{"compound": "Hg2TeS", "space_group": "P-4m2", "method": "DFT-LDA", "atomic volume [Å³ per atom]": 29.1}
{"compound": "rutile-type RuO2", "system": "at 6 GPa", "observed": "RuO2 (P42/mnm) at ambient pressure: volume = 10.46 Å³/atom (diffraction)", "method": "DFT (PBEsol)", "atomic volume [Å³ per atom]": 10.1}
{"compound": "Ni2Ga3", "space_group": "P-3m1", "system": "-1% biaxial strain in the (0001) plane", "observed": "unstrained Ni2Ga3 (P-3m1): volume = 13.89 Å³/atom (diffraction)", "method": "DFT (PBEsol)", "atomic volume [Å³ per atom]": 13.3}
{"compound": "rock salt CaO", "space_group": "Fm-3m", "system": "at 10 GPa", "observed": "CaO (Fm-3m) at ambient pressure: volume = 13.92 Å³/atom (298 K, diffraction)", "method": "r2SCAN meta-GGA", "atomic volume [Å³ per atom]": 12.9}
{"compound": "α-NiS", "space_group": "P63/mmc", "observed": "volume = 13.71 Å³/atom (300 K, diffraction)", "method": "SevenNet-0 (machine-learned potential)", "atomic volume [Å³ per atom]": 13.3}
{"compound": "CuAu-ordered GaAlN2", "space_group": "P-4m2", "system": "+0.5% biaxial strain in the (001) plane", "method": "DFT (PBEsol)", "atomic volume [Å³ per atom]": 11.0}
{"compound": "zinc blende ZnSe", "space_group": "F-43m", "system": "+2% biaxial strain in the (001) plane", "observed": "unstrained ZnSe (F-43m): volume = 22.55 Å³/atom (diffraction)", "method": "r2SCAN meta-GGA", "atomic volume [Å³ per atom]": 23.1}
{"compound": "B3N2As", "space_group": "I-4m2", "method": "GFN1-xTB (tight binding)", "atomic volume [Å³ per atom]": 8.2}
{"compound": "LaAlGe", "space_group": "P4/nmm", "observed": "LaAlGe (I41md): volume = 23.23 Å³/atom (diffraction)", "method": "DFT (PBEsol)", "atomic volume [Å³ per atom]": 22.3}
{"compound": "ilmenite NaNbO3", "observed": "volume = 12.83 Å³/atom (diffraction)", "method": "DFT (PBEsol)", "atomic volume [Å³ per atom]": 12.8}
{"compound": "Sc2InGaN4", "space_group": "R-3m", "method": "PET-OMAD-S (machine-learned potential)", "atomic volume [Å³ per atom]": 11.1}
{"compound": "rock-salt ScN", "space_group": "Fm-3m", "system": "-2.4% biaxial strain in the (001) plane", "observed": "unstrained ScN (Fm-3m): volume = 10.94 Å³/atom (diffraction)", "method": "DFT (PBEsol)", "atomic volume [Å³ per atom]": 10.7}
{"compound": "WAl5", "space_group": "P6322", "method": "PET-OMAD-S (machine-learned potential)", "atomic volume [Å³ per atom]": 15.1}
{"compound": "Mg3ZnO4", "space_group": "P4/mmm", "system": "-2.4% biaxial strain in the (001) plane", "method": "PET-MAD-S 1.6 (machine-learned potential)", "atomic volume [Å³ per atom]": 9.1}
{"compound": "RuCuAl4", "space_group": "I422", "method": "SevenNet-l3i5 (machine-learned potential)", "atomic volume [Å³ per atom]": 15.6}
{"compound": "3R-CaSi2", "space_group": "R-3m", "system": "at 2 GPa", "observed": "CaSi2 (P-3m1) at ambient pressure: volume = 22.25 Å³/atom (diffraction)", "method": "PET-MAD-S 1.6 (machine-learned potential)", "atomic volume [Å³ per atom]": 21.8}
{"compound": "TiTaNb2", "space_group": "P4mm", "method": "r2SCAN meta-GGA", "atomic volume [Å³ per atom]": 17.8}
{"compound": "cubic ZrC", "system": "at 2 GPa", "observed": "ZrC (Fm-3m) at ambient pressure: volume = 12.98 Å³/atom (298 K, diffraction)", "method": "DFT (PBE)", "atomic volume [Å³ per atom]": 13.0}
{"compound": "BAlP2", "space_group": "R3m", "method": "DFT (PBEsol)", "atomic volume [Å³ per atom]": 15.8}
{"compound": "wurtzite BN", "system": "-0.8% biaxial strain in the (11-20) plane", "observed": "unstrained BN (F-43m): volume = 5.91 Å³/atom (diffraction)", "method": "PET-OMat-S (machine-learned potential)", "atomic volume [Å³ per atom]": 5.9}
{"compound": "antifluorite Li2Se", "system": "at 6 GPa", "observed": "Li2Se (Fm-3m) at ambient pressure: volume = 18.05 Å³/atom (diffraction)", "method": "DFT (PBEsol)", "atomic volume [Å³ per atom]": 15.6}
{"compound": "B1 TaC", "observed": "volume = 11.04 Å³/atom (diffraction)", "method": "r2SCAN meta-GGA", "atomic volume [Å³ per atom]": 11.1}
{"compound": "RbKMg2F6", "space_group": "Fm-3m", "method": "DFT (PBEsol)", "atomic volume [Å³ per atom]": 13.0}
{"compound": "cubic Ca2Si", "method": "r2SCAN meta-GGA", "atomic volume [Å³ per atom]": 30.7}